Simulation summary

We ran r2SCAN+rVV10 on Sr7Au3 [P6_3mc, hexagonal] and found that its volume is 37.7 Å³ per atom. Measurements on Sr7Au3 (P63mc) find a volume of 38.00 Å³/atom (diffraction).